First-principles data

Q: What does DFT-PBEsol give for Zn2Hg2CdS5 in C2221, orthorhombic?
A: The hole effective mass (harmonic mean over directions) is 0.196 mₑ.

Task: estimate the DFT-r2SCAN result for AlIn5P4Sb2 in Cm, monoclinic (under uniaxial strain of +1% in the [010] direction).
Answer: longest Sb–X distance (X = first-shell neighbor) 2.832 Å and average strain perpendicular to the loading direction -0.266 %

Task: estimate the PBEsol+DMFT result for LiVPtHg in F-43m (on the lattice of LiVPtZn).
Answer: largest persistent d-electron local moment in the paramagnet 0.172 μB and maximum equal-time d-shell moment 2.093 μB

Task: estimate the MVS result for PtFeMnTi in Pmmm, orthorhombic (under uniaxial strain of +1.2% in the [001] direction) (remark: doubtful).
Answer: D(E) averaged from about 0.2 eV below to about 0.2 eV above E_F 0.526 states/eV per atom, average Fermi velocity 2.992 10⁵ m/s, degree of spin polarisation around E_F -75.81 % and largest local spin magnetic moment μ_spin 3.463 μB

Q: What does DFT-r2SCAN give for Pd2CoMo in P4/mmm, tetragonal?
A: The D(E) averaged from about 0.2 eV below to about 0.2 eV above E_F is 1.229 states/eV per atom, the average Fermi velocity is 2.621 10⁵ m/s, the degree of spin polarisation around E_F is 21.75 % and the largest local spin magnetic moment μ_spin is 1.624 μB.

Task: estimate the BLYP result for Mn4N in Pm-3m (+1.6% uniaxial strain along [111]) (remark: doubtful).
Answer: D(E) averaged from about 0.2 eV below to about 0.2 eV above E_F 0.960 states/eV per atom, degree of spin polarisation around E_F 58.21 % and largest local spin magnetic moment μ_spin 3.198 μB
Measurements on unstrained Mn4N (perovskite type, Pm-3m) find an ordered moment of 0.9 μB (for Mn, Mn(f) site, antiparallel to Mn(e)).

Task: estimate the DFT-r2SCAN result for Pt2VS6 in R-3, rhombohedral (spin-polarized, FM).
Answer: total magnetic moment per atom 0.12 μB/atom

Task: estimate the PET-OMat-S (machine-learned potential) result for W4V5 in P-3m1, trigonal.
Answer: minimum optical phonon frequency ω_min at the Γ point (imaginary modes negative) 102.1 cm⁻¹

Q: What does DFT-r2SCAN give for MnNi2 in C2/m (+2.25% uniaxial strain along [010])?
A: The longest Mn–X distance (X = first-shell neighbor) is 2.585 Å.

Q: What does DFT-r2SCAN give for MoVGe3As in Cm, monoclinic?
A: The ΔH_f is -0.11 eV per atom.

Task: estimate the LDA+U result for C4MnNO5 in C2/c, monoclinic.
Answer: theoretical energy gap 2.23 eV

Q: What does DFT-HSE06 give for Ca3SiO5 in I4/mcm?
A: The mean atomic volume is 12.3 A^3/atom.
Experiment gives Ca3SiO5 (Cm) a volume of 13.36 Å³/atom (diffraction).